Calculated properties

## HfZrO4 in Pmmn, Ta substituting for Zr, 1 in 8
DFT-PBEsol results
lattice constant a: 3.573 Å
lattice constant b: 3.574 Å
lattice constant c: 10.32 Å
mean distance from the doped site to its 4 nearest neighbours: 2.007 Å
change in volume per atom: -0.330 %

## CaFCl in P63/mmc, (11-20) surface, 5.9 Å film
PBE+D3(BJ) results
electron affinity: 1.90 eV

## orthorhombic titanium monosilicide in Cmmm, (010) facet, 10.5 Å slab
DFT-PBE results
surface energy: 1.17 J/m²

## orthorhombic gallium aluminum phosphide (GaAl₄P₅) in Imm2, point defect V_Al (q = 0) (site 1 of 2), 30 atoms per supercell, pure elements as reference
DFT-PBEsol results
formation energy: 5.10 eV

## monoclinic magnesium metagermanate in C2/m
WC results
remark: doubtful
hole mass (harmonic mean over directions): 6.748 m_e

## orthorhombic gallium aluminum nitride (GaAlN₂) in Pmc2₁, (010) facet, 10.9 Å slab
PBE0@PBE results
computed band gap: 4.26 eV

## Ag in Fm-3m, (111) surface, 16.8 Å film
DFT-PBE results
work function: 4.44 eV
experiment: work function = 4.72 eV (fcc, (111) face, photoelectric measurement)

## CuAu-ordered AlGaAs₂ in P4̄m2
DFT-PBE results
remark: doubtful
static dielectric constant: 14.2